Calculated properties

BaHg₁₁ [I4₁/amd], spin-unpolarized; r²SCAN; mean atomic volume: 26.9 Å^3/atom
MgSiTe₃ [P1̄]; r2SCAN+rVV10; mean atomic volume: 29.0 Å^3/atom
CdSe₃I₂ [P1̄]; r²SCAN; mean atomic volume: 36.7 Å^3/atom
Mn3Nb8O16 [Cm]; r²SCAN; mean atomic volume: 12.1 Å^3/atom
TiVO4 [C2221]; HSE; mean atomic volume: 11.1 Å^3/atom
tantalum hemicarbide [Pbcn]; r²SCAN; mean atomic volume: 13.8 Å^3/atom; vs measured: Ta2C (P-3m1): volume = 13.77 Å³/atom (293 K, diffraction)
K₂PdAs₂ [Cmcm]; r2SCAN+rVV10; mean atomic volume: 26.1 Å^3/atom
chalcopyrite copper aluminum disulfide; r2SCAN+rVV10; mean atomic volume: 18.2 Å^3/atom; vs measured: volume = 18.57 Å³/atom (diffraction)